Computed values

ε-iron monosilicide (P2$_{1}$3, cubic) | HSE | shear modulus of a randomly oriented polycrystal 122 GPa | isotropic Young's modulus 288 GPa | isotropic Poisson's ratio 0.180 | elastic modulus C$_{11}$ 295 GPa | elastic modulus C$_{12}$ 77.4 GPa | elastic modulus C$_{13}$ 77.4 GPa [lab value: shear modulus 116.5 GPa (ultrasonic interferometry with synchrotron X-rays), Young's modulus 312 GPa (polycrystal, 273 K, flexural resonance), C11 316.7 GPa (single crystal, 300 K), C12 113 GPa (single crystal, 300 K)]